Calculated properties

Task: estimate the LDA result for CaYPTe (R3m, No. 160).
Answer: bulk modulus 65 GPa

Q: What does HSE06 give for K₂AgAuS₂ (P-6m2, No. 187) (remark: without LO-TO splitting)?
A: The highest Γ-point phonon frequency is 214 cm⁻¹.

Task: estimate the r2SCAN result for WMo₃Se₃Te₅ (P3m1, No. 156).
Answer: calculated smallest direct gap 0.921 eV

Task: estimate the CAM-B3LYP result for KLuTe₂ (R-3m, No. 166).
Answer: volume per atom 34.9 A^3/atom

Task: estimate the PBEsol result for Au6In2Sb (C2/m).
Answer: formation energy from the elements -0.07 eV/atom

Task: estimate the MACE-MPA-0 (machine-learned potential) result for La₆In₃PSe₂ (C2/m, No. 12).
Answer: isotropic shear modulus μ (Hill approximation) 20.73 GPa, Young's modulus E in the Hill approximation 54.58 GPa, Poisson's ratio (Hill) 0.317, longitudinal sound velocity vl (polycrystalline) 3.581 km/s, speed of sound (shear waves, polycrystal) 1.855 km/s and elastic Debye temperature θD 196.0 K

Task: estimate the r2SCAN+rVV10 result for MnTe₂ (Cmce, No. 64) (biaxially strained by -0.8% in the (001) plane).
Answer: volume per atom 26.8 A^3/atom
In experiments on unstrained MnTe2 (Pa-3), the volume is 27.89 Å³/atom (diffraction).

Q: What does PBEsol give for MoNiAg₂Al₆ (Amm2, No. 38) (-3% [100] uniaxial strain)?
A: The volume per atom is 14.7 A^3/atom.

Task: estimate the MS-PBEl result for Ba₃HfSnO₇ (I4mm, No. 107) (remark: doubtful).
Answer: hole effective mass mh* harmonically averaged over directions 1.575 m_e

Q: What does PBEsol+SOC give for MnNiSn (F-43m, No. 216)?
A: The DOS near EF (about ±0.2 eV) is 0.558 states/eV per atom, the maximum site-projected spin moment is 3.257 Bohr magnetons and the largest magnitude of the atomic orbital moment μL is 0.019 Bohr magnetons.

Task: estimate the HSE06 result for Al₄GaN₄As (I-4m2, No. 119) (-1.5% [001] uniaxial strain).
Answer: calculated energy gap 0.00 eV

Q: What does mTASK give for Li₂Lu₂Pd₂SnSi (R3m, No. 160)?
A: The calculated smallest direct gap is 1.054 eV.

Task: estimate the PBEsol result for AuCu (Pm-3m, No. 221) (biaxially strained by -2.4% in the (001) plane).
Answer: DOS near EF (about ±0.2 eV) 0.304 states/eV per atom, mean carrier speed at the Fermi energy 10.57 10⁵ m/s and average in-plane stress (tensile positive) 0.815 GPa

Q: What does r2SCAN give for Cr3Te2Se2 (C2/m) (spins ferromagnetic)?
A: The net magnetization is 1.43 μB/atom.

Q: What does r2SCAN give for Ca₃HfTiO₇ (I4mm, No. 107) (under 8 GPa pressure)?
A: The volume per atom is 12.4 A^3/atom.

Task: estimate the vdW-DF2 result for W2ReS4Se2 (Cm) (at 2 GPa).
Answer: DOS near EF (about ±0.2 eV) 0.543 states/eV per atom